Simulation summary

1. L12 Fe3Ga: r2SCAN+rVV10 density of states within about 0.2 eV of the Fermi level 0.391 states/eV per atom, mean Fermi velocity 3.545 10⁵ m/s, spin polarisation near the Fermi level -43.55 %, largest spin moment on one atom 2.587 μB; vs lab value: Fe3Ga (Fm-3m): ordered moment = 2.5 μB (for Fe)
2. KRuO3(010) surface (space group P21/c), 8.2 Å film: BEEF-vdW (remark: doubtful: the cells may be in different spin or electronic states, so their differences needn't come from the stated change) magnetic moment 0.07 μB per atom
3. YNb2Ru3(110) surface (space group P4/mmm), 4.4 Å film: HSE06 work function 3.95 eV
4. HfTiNi2Si2 (space group Pmn21), (100) surface, 3.7 Å film: r²SCAN density of states within about 0.2 eV of the Fermi level 0.707 states/eV per atom
5. Ba3Ti2MnO9 (space group P-3m1), neutral interstitial lithium atom (Li_i), 45-atom cell, from the pure elements: PBEsol formation energy 0.25 eV
6. K2PbSeTe(010) surface (space group P21/m), 9.0 Å film: HSE06 theoretical band gap 2.39 eV
7. ordered Ge0.0625Si0.9375 (space group R3), aluminum substituting for silicon (Al_Si) (site 5 of 7), 1 in 30: r²SCAN (remark: doubtful) density of states within about 0.4 eV of the Fermi level 0.136 states/eV per atom
8. Ba2IrAgC (space group P4/mmm): HSE06 density of states within about 0.4 eV of the Fermi level 0.362 states/eV per atom
9. Sr3Zn3Al (space group P-1): HSE06 density of states within about 0.4 eV of the Fermi level 0.569 states/eV per atom
10. Mg6Pt2Ag (space group P-3m1): SevenNet-0 (machine-learned potential) shear modulus (Hill average) 11.10 GPa, Young's modulus (Hill average) 31.72 GPa, elastic constant C11 106.0 GPa, elastic constant C12 76.25 GPa, elastic constant C13 45.38 GPa, elastic constant C33 127.3 GPa
11. ordered RuCl2.5I0.5 (space group Amm2), tin substituting for ruthenium (Sn_Ru), 1 in 8: r2SCAN+rVV10 substitution energy -0.94 eV
12. Cs4RuO4(100) surface (space group I4/m), 8.5 Å film: PBEsol (remark: not the ground state) surface energy 0.34 J/m²
13. zinc-blende aluminium arsenide(110) surface, 8.0 Å film: PBEsol ionization energy 5.40 eV; vs lab value: AlAs (F-43m): ionisation energy = 6 eV
14. lead hafnium oxide (space group P-1), fluorine substituting for oxygen (F_O) (next to 3 Hf), 1 in 18: HSE06 substitution energy 1.13 eV
15. K2PbSn2Se4(010) surface (space group C2/m), 6.2 Å film: LDA (remark: doubtful: it includes the strain energy of another functional's geometry) surface energy 0.46 J/m²
16. ZrSn2S2Se4 (space group Cm): LDA (remark: doubtful: it includes the strain energy of another functional's geometry) formation energy -0.69 eV per atom
17. PdAg3 (space group P63/mmc), Pt substituting for Ag, 1 in 18: r²SCAN lattice constant a 5.713 Å, lattice constant c 4.684 Å, mean distance from the doped site to its 12 nearest neighbours 2.844 Å, change in volume per atom -0.592 %
18. YNi4Sn6(001) surface (space group I-42m), 13.9 Å film: r2SCAN+rVV10 density of states within about 0.2 eV of the Fermi level 0.486 states/eV per atom
19. WPd6Zn (space group P4/mmm), neutral Pd vacancy (next to 8 Pd, 2 W and 2 Zn), 32-atom cell, from the pure elements: r²SCAN formation energy 1.92 eV
20. Sr5Tl3 (space group Fmmm), Sn substituting for Tl (10-fold site), 1 in 12: PBEsol substitution energy -0.80 eV
21. Mg8PSe7 (space group Immm), close pair: r²SCAN interaction energy of the pair (negative for attraction) -0.749 eV
22. YAu2Ga2 (space group I4/mmm): r²SCAN lattice constant a 4.025 Å, lattice constant c 12.16 Å, density 10.49 g/cm³, mean distance to the nearest neighbour 2.731 Å, shortest distance between two atoms 2.626 Å
23. dithallium carbonate (space group C2/m), neutral missing oxygen atom (v_O) (site 2 of 2), 36-atom cell, from the pure elements: WC (remark: doubtful: it includes the strain energy of another functional's geometry) formation energy 4.16 eV
24. PdAu3Cu4Sn4 (space group I4mm): LDA (remark: doubtful) density of states within about 0.4 eV of the Fermi level 0.341 states/eV per atom
25. CuIrS2(100) surface (space group C2/m), 11.7 Å film: HSE06 surface energy 0.81 J/m²
26. Pt2CuAl2 (space group P4/mbm), gold substituting for platinum (Au_Pt), 1 in 12: HSE06 density of states within about 0.4 eV of the Fermi level 0.193 states/eV per atom
27. TaRu (space group Cmmm): PET-OMat-S (machine-learned potential) volume 16.0 Å³ per atom; vs lab value: TaRu (P4/mmm): volume = 15.79 Å³/atom (diffraction)
28. ordered Ba0.5Sr0.5Te (space group P4/mmm): HSE06 formation energy -1.98 eV per atom
29. NiAuSn4 (space group P21/c), (001) surface, 13.2 Å film: LDA (remark: doubtful: it includes the strain energy of another functional's geometry) surface energy 0.50 J/m²
30. CdHg3ZnTe5(11-20) surface (space group R3m), 9.1 Å film: HSE06 ionization energy 5.49 eV
31. Fe5Ga3 (space group Cmmm), neutral missing iron atom (v_Fe) (site 1 of 3), 32-atom cell, Fe-rich: r2SCAN+rVV10 (remark: doubtful: it includes the strain energy of another functional's geometry) formation energy 1.59 eV
32. ReGaSi (space group P4/nmm): HSE06 theoretical band gap 0.73 eV